First-principles data

At the SOGGA level, Sr3Se2Te in P-3m1, no. 164 shows a mean atomic volume of 31.6 Å3/atom.
According to HSE06, Ca2Au in Cmce (-0.5% uniaxial strain along [100]) has a mean atomic volume of 34.6 Å3/atom.
According to r2SCAN+D3(BJ)-ATM+SOC, hafnium zirconium niobium nitride (Hf2ZrNbN4) in P-6m2, no. 187 has a mean atomic volume of 11.4 Å3/atom.
In the lab, IrO2 (P42/mnm) shows a volume of 10.68 Å³/atom (diffraction). According to mBEEF, iridium oxide (IrO2) in Pa-3, no. 205 has a mean atomic volume of 9.6 Å3/atom.
According to r2SCAN, tantalum niobium vanadium nitride (TaNbVN3) in Amm2, no. 38 has a mean atomic volume of 10.1 Å3/atom.
According to r2SCAN+rVV10+SOC, the Nb-Sn-Pb compound Nb10SnPb in C2/m, no. 12 has a mean atomic volume of 18.5 Å3/atom.
In the lab, Ba3Sn2S7 (P21/c) shows a volume of 28.70 Å³/atom (diffraction). According to optB88-vdW, barium tin sulfide (Ba3Sn2S7) in I4/mmm, no. 139 has a mean atomic volume of 27.9 Å3/atom.
At the rev-vdW-DF2 level, In2Ga2As3Sb in P3m1, no. 156 (biaxial ε_∥ = -0.5%, (0001) plane) shows a mean atomic volume of 27.6 Å3/atom.
According to HISS, L21 MnCo2Al (remark: doubtful) has a mean atomic volume of 13.8 Å3/atom.
According to SevenNet-0 (machine-learned potential), SrSi4O9 in P-6c2, no. 188 has a mean atomic volume of 12.3 Å3/atom.
According to HSE12s, Zn7S2Se3Te2 in R3m has a mean atomic volume of 23.9 Å3/atom.
When SrAg2Sn2 (I4/mmm) is measured, the volume is 25.58 Å³/atom (diffraction). At the PET-OMAD-S (machine-learned potential) level, the Sr-Ag-Sn compound SrAg2Sn2 in I4/mmm, no. 139 shows a mean atomic volume of 24.8 Å3/atom.
According to PET-OMAD-S (machine-learned potential), the In-Al-Bi compound In2AlBi3 in Cm, no. 8 has a mean atomic volume of 27.9 Å3/atom.
According to PBEsol, Li3MoO3F3 in R3, no. 146 has a mean atomic volume of 10.2 Å3/atom.
As measured, unstrained ZnO (P63mc) has a volume of 11.90 Å³/atom (298 K, diffraction). At the r2SCAN50 level, B1 ZnO (uniaxial strain ∥ [001]: +0.5%) shows a mean atomic volume of 9.4 Å3/atom.
At the r2SCAN level, the Sc-Zr-Pd compound Sc2ZrPd3 in Immm, no. 71 shows a mean atomic volume of 18.8 Å3/atom.
According to MACE-MPA-0 (machine-learned potential), Hg4MgSe4Te in Imm2 has a mean atomic volume of 31.7 Å3/atom.
According to PET-OMat-S (machine-learned potential), the Co-Cu-Sn compound CoCu4Sn in F-43m, no. 216 (remark: not the ground state) has a mean atomic volume of 13.5 Å3/atom.
According to Hartree-Fock, Ag2CdGeSeTe3 in Cm, no. 8 has a mean atomic volume of 34.9 Å3/atom.
At the AM05 level, the Ru-Al compound Ru3Al5 in Amm2, no. 38 shows a mean atomic volume of 14.0 Å3/atom.
At the rMS-RPBEl level, scandium sulfide (Sc2S) in P63/mmc, no. 194 shows a mean atomic volume of 21.5 Å3/atom.
According to HSE06, LaSnSbS6 in P312, no. 149 has a mean atomic volume of 25.3 Å3/atom.
At the PET-OMat-S+D3(BJ) (machine-learned potential) level, RbCdSbBr3Cl3 in P1 (+1.6% uniaxial strain along [100]) shows a mean atomic volume of 33.7 Å3/atom.
According to MACE-MPA-0 (machine-learned potential), the Al-La-Pt compound AlLaPt in P4/nmm, no. 129 has a mean atomic volume of 22.2 Å3/atom.